Computed values

- Fe<sub>2</sub>MnNi<sub>9</sub> (Cmmm, No. 65), -0.5% biaxial strain in the (001) plane: PBEsol unit-cell parameter a 4.920 angstrom, b-axis lattice constant 14.76 angstrom, c-axis lattice parameter 3.517 angstrom, mass per unit volume 9.037 g/cm^3, mean nearest-neighbour distance 2.445 angstrom, distance from nickel to the closest atom in its first coordination shell 2.438 angstrom
- GeNa<sub>2</sub>O<sub>3</sub> (Cmc2<sub>1</sub>, No. 36): r2SCAN unit-cell parameter a 10.86 angstrom, b-axis lattice constant 6.208 angstrom, c-axis lattice parameter 4.879 angstrom, mass per unit volume 3.365 g/cm^3, mean nearest-neighbour distance 1.924 angstrom, distance from germanium to the closest atom in its first coordination shell 1.725 angstrom; vs expt.: a = 10.845, b = 6.224, c = 4.918 Å (diffraction, on the paper's own axes), density = 3.31 g/cm³ (295 K)